| Formula | Space group | Case | Theory | Remark | Total magnetic moment per atom [μ_B/atom] | measured |
|---|---|---|---|---|---|---|
| IrCo8 | #139 | at 8 GPa | DFT (PBEsol) | - | 1.4 | - |
| FeCo4Ga5 | #123 | - | OFR2 | - | 0.2 | - |
| MnFe2MgN | #123 | +2% biaxial strain in the (001) plane, other dimensions held | LDA+SOC | - | 0.8 | - |
| Fe6Al2O | #225 | spins 120° order | HSE06 hybrid DFT | - | 0.0 | - |
| CrNiF6 | #148 | -3% biaxial strain in the (0001) plane, other dimensions held | HSE06 hybrid DFT | - | 0.0 | - |
| MnCoB2 | #26 | - | mBEEF | - | 0.5 | Co0.5Mn0.5B (alloy, Pnma): saturation moment per atom 0.4245 μB (VSM) |
| fergusonite cerium orthoniobate | - | - | SOGGA | - | 0.2 | - |
| diiron silicide (Fe2Si) | #164 | +0.5% biaxial strain in the (0001) plane | r2SCAN meta-GGA | doubtful | 0.7 | - |
| Ti2FeCo2 | #71 | +2% uniaxial strain along [001], other dimensions held | DFT (PBEsol) | - | 0.3 | - |
| CrTi2HfN4 | Cmmm | -0.5% uniaxial strain along [010] | DFT (PBEsol) | - | 0.1 | - |
| CsCr5Se8 | #12 | at 1 GPa | DFT (PBEsol) | - | 1.1 | - |
| Na6FeS4 | #186 | - | DFT (PBEsol) | - | 0.4 | - |
| MnAl2 | P4/mmm | - | r2SCAN meta-GGA | - | 0.6 | - |
| Mg2MnPN4 | #42 | - | WC | - | 0.0 | - |
| ferric antimonate (FeSbO4) | #109 | - | AM05+U | - | 0.0 | - |
| Fe2Ni | #71 | - | AM05 | - | 1.9 | - |